Calculated properties

When Sc₆Sn₂N (space group P3̄m1, #164) is calculated with PBEsol, the heat of formation is -0.9 eV per atom. We ran PBEsol on B2 NiGa and found that its heat of formation is -0.4 eV per atom. As measured, it has a formation enthalpy of -91 kJ/mol (B2). When Fe₃Co₃Pt₂Ni₂ (space group Pm, #6) is calculated with r2SCAN (remark: doubtful: it includes the strain energy of another functional's geometry), the heat of formation is -0.1 eV per atom. We ran WC on BaPd₅ (space group F4̄3m, #216) (remark: doubtful: it includes the strain energy of another functional's geometry) and found that its heat of formation is -0.1 eV per atom. We ran HSE06 on CaPd₃Si₂ (space group P6/mmm, #191) (remark: doubtful: it includes the strain energy of another functional's geometry) and found that its heat of formation is -0.9 eV per atom. We ran r2SCAN on Ta₅Rh (space group Cmmm, #65) and found that its heat of formation is -0.2 eV per atom. When Nb₁₀Si₆C (space group P3̄1m, #162) is calculated with vdW-DF3-opt1 (remark: doubtful: it includes the strain energy of another functional's geometry), the heat of formation is -0.7 eV per atom. When BiCl₅ (space group P6₃/mmc, #194) is calculated with r2SCAN+D3(BJ), the heat of formation is -0.6 eV per atom. When ScZr₂Rh₄Zn (space group R3̄m, #166) is calculated with rMS-RPBEl (remark: doubtful: it includes the strain energy of another functional's geometry), the heat of formation is -0.8 eV per atom. We ran r2SCAN on HgCu7 (space group Fm-3m) and found that its heat of formation is 0.1 eV per atom. We ran vdW-DF on Sr8Sn3GeP8 (space group P1) (remark: doubtful: it includes the strain energy of another functional's geometry) and found that its heat of formation is -0.9 eV per atom. When Pt2Cu4Al (space group R3m) is calculated with PET-OMat-S (machine-learned potential), the heat of formation is -0.1 eV per atom. We ran r2SCAN on GeBi₂Te₄ (space group I4̄m2, #119) and found that its heat of formation is -0.1 eV per atom. As measured, GeBi2Te4 (alloy, R-3m) has a formation enthalpy of -114 kJ/mol, or -0.1688 eV/atom (quantitative DTA). We ran HSE06 on UAu₂ (space group P6/mmm, #191) (remark: not the ground state; doubtful: it relaxed to a cell whose proportions differ from the given one's by over 8%) and found that its heat of formation is -0.6 eV per atom. When Ba₂WCuO₆ (space group I4/mmm, #139) is calculated with r2SCAN, the heat of formation is -2.5 eV per atom. When Zr2Hf4TaMoGe4 (space group I4mm) is calculated with PET-OMAD-S (machine-learned potential), the heat of formation is -0.4 eV per atom. We ran r2SCAN on NbIr₂Co (space group Amm2, #38) and found that its heat of formation is -0.5 eV per atom. When Hf₂Ir₂Co₂ZnIn (space group P4̄m2, #115) is calculated with PBEsol, the heat of formation is -0.5 eV per atom. We ran HSE06 on Zn₈Te₃Se₅ (space group Cm, #8) (remark: doubtful: it includes the strain energy of another functional's geometry) and found that its heat of formation is -0.6 eV per atom. When BaSrCa2Zn4Ge4 (space group C2/m) is calculated with BEEF-vdW (remark: doubtful: it includes the strain energy of another functional's geometry), the heat of formation is -0.5 eV per atom. We ran MACE-MPA-0 (machine-learned potential) on Be₆CdHgS₈ (space group F4̄3m, #216) and found that its heat of formation is -0.8 eV per atom. We ran LDA on In₅GaAl₂N₄As₄ (space group Pm, #6) (remark: doubtful: it includes the strain energy of another functional's geometry) and found that its heat of formation is -0.3 eV per atom. When AgCu₃Zn₄ (space group P4/mmm, #123) is calculated with PET-OMat-S (machine-learned potential), the heat of formation is -0.1 eV per atom. We ran SevenNet-0 (machine-learned potential) on Fe₂PdCo₆ (space group C2/m, #12) and found that its heat of formation is 0.0 eV per atom.